Computed values

* SrCaMnN$_3$ [Cc]: DFT-r2SCAN formation energy -0.86 eV per atom
* VNiP [Pnma]: DFT-r2SCAN shear modulus 104 GPa, Young's modulus 270 GPa
* Nb$_4$Te$_{17}$I$_4$ [C2/c]: DFT-HSE06 calculated least direct gap 1.46 eV
* Co$_{12}$Zn$_4$C$_3$ [P4/mmm]: DFT-r2SCAN density 8.31 g/cm³, energy above competing phases 122 meV/atom, cohesive energy 4.39 eV/atom, states at Fermi level 0.49 per eV per atom
* VO$_2$F [Pmn2$_1$]: r²SCAN+U+rVV10 calculated band gap 2.48 eV
* SrAlGeH [P3m1]: r²SCANh calculated least direct gap 1.98 eV, density 4.04 g/cm³, energy above competing phases -61 meV/atom
* MgFeF6 [P42nm]: r²SCAN+U volume 12.2 Å³ per atom
* Sr$_2$Mn$_2$CuP$_2$N [Immm]: DFT-r2SCAN net magnetic moment 0.00 μB per atom
* CrFe$_2$GaGe$_2$ [Cmmm]: PBEsol+DMFT at 600 K with a fixed double counting magnetic ions' share of the states at the poorer edge of the gap by DMFT, taken as 0 if there is no gap or a wide band sets it 0.0 %
* calcite CaCO3 [R-3c]: DFT-HSE06 calculated band gap 7.16 eV
* CsLi2FeF6 [Imm2]: r²SCAN+U largest atomic moment 4.11 μB, magnetisation 0.00 T, lead of parallel spins over the best other order -1 meV per magnetic atom
* Tm$_3$O$_3$ICl$_2$ [R$\bar{3}$]: DFT-PBE (remark: 4f moments left out) net magnetic moment 0.00 μB per atom
* KSrRuO4 [P4/nmm]: DFT-r2SCAN density 4.93 g/cm³, cohesive energy 4.84 eV/atom
* CeAsS [P4/nmm]: DFT-PBEsol volume 20.8 Å³ per atom
* BrF$_3$ [Cmc2$_1$]: r²SCAN+rVV10 bulk modulus 19 GPa
* Cs$_3$PO$_4$ [P2$_1$/m]: DFT-PBE calculated band gap 3.61 eV
* ZrPdP [P-62m]: DFT-r2SCAN density 7.89 g/cm³, energy above competing phases 50 meV/atom, cohesive energy 5.53 eV/atom, states at Fermi level 0.68 per eV per atom
* LuYF$_6$ [P$\bar{6}$]: DFT-r2SCAN volume 13.0 Å³ per atom
* CeScPt$_4$ [F$\bar{4}$3m]: DFT-r2SCAN formation energy -1.06 eV per atom
* Li$_2$MnF$_6$ [I4$_1$22]: DFT-r2SCAN density 1.29 g/cm³, energy above competing phases 133 meV/atom, cohesive energy 4.13 eV/atom
* Ruddlesden-Popper Sr$_2$TiO$_4$ [I4/mmm]: r²SCAN+U formation energy -3.37 eV per atom [observed: formation enthalpy = -2288 kJ/mol (298 K, Kubaschewski's thermochemical tables)]
* Ge2SeS3 [Pc]: DFT-r2SCAN net magnetic moment 0.00 μB per atom
* LiReO$_4$ [P$\bar{4}$3m]: DFT-PBE net magnetic moment 0.00 μB per atom
* RbOsCl$_6$ [P4/nmm]: r²SCAN+rVV10 largest atomic moment 1.55 μB, magnetisation 0.00 T, lead of parallel spins over the best other order -33 meV per magnetic atom
* CuFeCl$_4$ [P$\bar{4}$2c]: r²SCAN+U+rVV10 largest altermagnetic splitting 0.18 eV, mean altermagnetic splitting 0.034 eV, lead of the best altermagnetic order over the best other 0.1 meV per magnetic atom
* CsSrBr$_3$ [P4/mbm]: optB86b-vdW volume 40.0 Å³ per atom
* Li3Ag2FeCl8 [P-3m1]: r²SCAN+U largest atomic moment 4.03 μB, magnetisation 0.00 T, lead of parallel spins over the best other order -19 meV per magnetic atom
* MnCo2H3 [Immm]: DFT-r2SCAN largest atomic moment 2.97 μB, magnetisation 0.00 T, size of the spin polarisation at Fermi level 0.0 %, lead of parallel spins over the best other order -4.9 meV per magnetic atom
* Mo$_3$Co$_2$Be$_{18}$ [Fd$\bar{3}$m]: DFT-r2SCAN net magnetic moment 0.00 μB per atom
* TiFe$_6$Zn$_2$Ga$_4$ [Immm]: DFT-r2SCAN largest atomic moment 2.55 μB, magnetisation 0.00 T, size of the spin polarisation at Fermi level 0.0 %, lead of parallel spins over the best other order -8 meV per magnetic atom
* CaCu$_3$Fe$_4$O$_{12}$ [Im$\bar{3}$]: DFT-r2SCAN largest atomic moment 3.58 μB, magnetisation 0.80 T, size of the spin polarisation at Fermi level 56 %, lead of parallel spins over the best other order 127 meV per magnetic atom
* PaBeGe [P4/nmm]: DFT-r2SCAN volume 17.7 Å³ per atom